First-principles data

Q: What does BLYP give for tantalum monosulfide (No. 194)?
A: The lowest Γ-point phonon frequency excluding acoustic modes (imaginary reported as negative) is 87.83 cm⁻¹.

Task: estimate the r2SCAN+D4 result for zinc-blende aluminum arsenide (No. 216) (ε_biax = -2% in the (111) plane).
Answer: elastic strain energy 10.29 meV per atom and mean biaxial stress (tension positive) -3.736 GPa

Q: What does r2SCAN+D3(BJ) give for SnH (tin hydride) (No. 166)?
A: The volume is 20 Å³ per atom.

Task: estimate the GAM result for nickel carbodiimide (No. 166) (ε_biax = -1.5% in the (0001) plane).
Answer: largest single-site spin moment (m_max) 1.276 Bohr magnetons, elastic strain energy 2.816 meV per atom and mean biaxial stress (tension positive) -2.496 GPa

Task: estimate the PBEsol result for BaAl2PtSi (I4mm).
Answer: volume 21 Å³ per atom

Q: What does AM05 give for WNbSiN (Pmm2) (remark: doubtful: it includes the strain energy of another functional's geometry)?
A: The ΔH_f is -0.3 eV/atom.

Task: estimate the PBEsol result for Sr2Ir2InSi (strontium iridium indium silicide) (No. 99).
Answer: lowest Γ-point phonon frequency excluding acoustic modes (imaginary reported as negative) 88.33 cm⁻¹, ab-plane electron-phonon resistivity at 300 K 40.06 μΩ·cm, phonon resistivity ρ_ph parallel to c at T = 300 K 30.60 μΩ·cm, electron-phonon coupling parameter 0.285 and electronic mean free path ℓ at 300 K 6.537 nm

Task: estimate the LDA result for VAg3Cu2 intermetallic (No. 123) (remark: not the ground state; doubtful).
Answer: ΔH_f 0.2 eV/atom

Task: estimate the SG4 result for IrAl7 intermetallic (No. 65).
Answer: volume 15 Å³ per atom

Task: estimate the PBEsol result for alpha-lead(IV) oxide (No. 60) (strained +1.2% in shear between [001] and [100]).
Answer: lowest Γ-point phonon frequency excluding acoustic modes (imaginary reported as negative) 77.66 cm⁻¹

Q: What does BEEF-vdW give for Au2AgPd2Sn intermetallic (No. 115)?
A: The density of states within about 0.2 eV of the Fermi energy is 0.419 states/eV per atom.

Q: What does r2SCAN give for AlBN2 (No. 156) (5 GPa)?
A: The computed band gap E_g is 4.9 eV.

Q: What does PBEsol give for Pb3SSeTe2Zn (No. 6) (under uniaxial strain of -1.2% in the [001] direction)?
A: The volume is 29 Å³ per atom.

Q: What does r2SCAN give for hcp ruthenium metal (No. 194) (+3% [0001] uniaxial strain, lateral dimensions fixed)?
A: The density of states within about 0.2 eV of the Fermi energy is 0.821 states/eV per atom, the average band velocity magnitude at E_F is 6.508 10⁵ m/s and the uniaxial tensile stress (negative in compression) is 18.75 GPa.

When TiO2 (anatase, I41/amd) at ambient pressure is measured, the smallest direct gap is 3.98 eV (experiment quoted from earlier work).
Task: estimate the HSE06 result for ramsdellite titania (No. 62) (10 GPa).
Answer: computed E_g^dir 4.440 eV

Q: What does PET-OMAD-S (machine-learned potential) give for Al2In2PSb3 (No. 115)?
A: The volume is 29 Å³ per atom.

Q: What does HSE06 give for AuAg2Zn (P4/mmm) (on the lattice of AuCu2Zn)?
A: The density of states within about 0.2 eV of the Fermi energy is 0.260 states/eV per atom and the average band velocity magnitude at E_F is 10.82 10⁵ m/s.

Task: estimate the AM05 result for Pb3SnS4 (C2/m).
Answer: volume 25 Å³ per atom

Task: estimate the HSE06 result for AgSn5 intermetallic (No. 65) (remark: doubtful: it relaxed to a cell whose proportions differ from the given one's by over 8%).
Answer: computed band gap E_g 0.0 eV

Q: What does PBEsol give for Ge2Si5Sn (No. 8)?
A: The density of states within about 0.4 eV of the Fermi energy is 0.078 states/eV per atom, the maximum phonon frequency at Γ (simulation cell) is 485.5 cm⁻¹ and the energy relative to the composition-weighted average of GeSi3 and GeSn3 in their Cmme forms is 49.27 meV per atom.

Task: estimate the PET-OMat-S (machine-learned potential) result for B2 rhodium aluminide (No. 221) (ε_biax = -2% in the (111) plane).
Answer: volume 13 Å³ per atom

Task: estimate the LAK result for SrPt3Cu2 intermetallic (No. 191).
Answer: computed band gap E_g 0.0 eV

Task: estimate the LDA result for LiIrTe2 (lithium iridium telluride) (No. 164) (strained +2.25% in shear between [11-20] and [1-100]) (remark: without LO-TO splitting).
Answer: highest phonon wavenumber at q = 0 (without LO–TO splitting) 338 cm⁻¹

Task: estimate the r2SCAN result for PbNbO3 (lead niobium oxide) (No. 221).
Answer: ν_H 0.415